Formula & Space group & System & Functional & Remark & Result & experimental value \\
\hline
tetragonal TaScO4 & I-4m2 & - & DFT-PBEsol & - & CBM effective mass 0.48 m_e & - \\
monoclinic Sn3GeSSe7 & Pm & - & SevenNet-0+D3(BJ) (machine-learned potential) & - & G_VRH 9.97 GPa; E_Hill 26.36 GPa & - \\
monoclinic Pt2HfSeS4Te & Cm & - & optB88-vdW & - & V/N 22.6 Å^3/atom & - \\
rhombohedral ordered PbSe0.5Te0.5 & R-3m & Ag replacing Pb (AgPb), 1 out of 14 & DFT-PBEsol & - & calculated largest eigenvalue gap in the neighborhood of the Fermi level 0.603 eV; calculated electronic gap between occupied and empty levels 0.000 eV & undoped PbSe0.5Te0.5 (alloy, Fm-3m): band gap 0.3 eV (300 K, optical gap) \\
tetragonal IrAl2 & P4/mmm & Ag replacing Ir (AgIr), 1 out of 8 & DFT-r2SCAN & - & density of states within about 0.4 eV of the Fermi energy 0.324 states/eV per atom & - \\
tetragonal BiSr2 & I4/mmm & (100) slab, slab thickness = 10.1 Å & PET-OMat-S (machine-learned potential) & - & surface formation energy 0.35 J/m² & - \\
orthorhombic SiO2 & Pna21 & Sb replacing Si (SbSi), doped with 12.5% antimony & HSE06@PBE & - & calculated largest eigenvalue gap in the neighborhood of the Fermi level 3.404 eV; calculated electronic gap between occupied and empty levels 1.908 eV; total magnetic moment per cell 1 μB; largest atomic spin magnetic moment 0.196 μB & undoped SiO2 (hexagonal, P3121): band gap 8.9 eV (direct) \\
orthorhombic Ti2CSi & Imm2 & - & DFT-PBEsol & - & a-axis length 2.941 Å; lattice parameter b 7.033 Å; cell parameter along the c axis 4.655 Å; density 4.686 g cm⁻³; mean nearest-neighbour distance 2.116 Å; smallest interatomic separation 1.975 Å & - \\
cubic YCaNa3Se4 & P-43m & neutral Y-site vacancy (VY), 36 atoms per supercell, pure elements as reference & DFT-PBE & - & energy of formation 7.62 eV & - \\
orthorhombic ordered In0.4Al0.6As & Imm2 & (100) slab, slab thickness = 4.1 Å & MS2 & doubtful: it includes the strain energy of another functional's geometry & surface formation energy 0.61 J/m² & - \\
monoclinic MoSeS & C2/m & - & PBE+D3(BJ) & - & formation enthalpy -0.85 eV/atom & - \\
GeBiSbTe4 & R3m & P substituting for Te (next to 3 Bi), 1 in 16 & DFT-r2SCAN & doubtful: it includes the strain energy of another functional's geometry & ΔE_sub 1.18 eV & - \\
MgMo4Al & C2/m & neutral Al-on-Mg antisite, 36-atom cell & DFT-PBEsol & - & density of states within about 0.4 eV of the Fermi energy 0.760 states/eV per atom & - \\
CuPt-ordered In0.5Ga0.5As & - & Mg replacing In (MgIn), 1 out of 7 & DFT-r2SCAN & - & a-axis length 4.136 Å; cell parameter along the c axis 20.58 Å; average distance from the dopant site to its 4 nearest neighbors 2.555 Å; relative change in volume per atom -0.797 % & - \\
tetragonal Sn2AuCu2Ag & I4mm & (100) slab, slab thickness = 8.2 Å & DFT-PBEsol & - & mean nearest-neighbour distance 2.620 Å; slab thickness between the outermost nuclei 6.349 Å; smallest interatomic separation 2.580 Å & - \\
C49 TiSi2 & Cmcm & neutral H interstitial, 30-atom cell, Si-rich & DFT-PBE & doubtful: it includes the strain energy of another functional's geometry & energy of formation 1.15 eV & - \\